At the SevenNet-0 (machine-learned potential) level, the (010) surface of VMo₂GeSi₅ (No. 8) (4.5 Å slab) shows a surface energy σ of 1.12 J/m2.
According to HSE06@PBE, the (101̄0) surface of wurtzite ZnO (8.5 Å slab) has an electron affinity of 4.56 eV. Measurements on it find an electron affinity of 4.6 eV ((10-10) face).
According to DFT (PBE), Se_Cu⁰ in CuZnSe₂ (No. 160) (periodic cell with 28 atoms) has a N(E) within ~0.4 eV of EF of 0.419 states/eV per atom.
At the SCAN level, Nᵢ⁰ in GeSi₂N₄ (No. 9) (28-atom supercell, referenced to the pure elements) (remark: doubtful: it includes the strain energy of another functional's geometry) shows an E_form of 4.02 eV.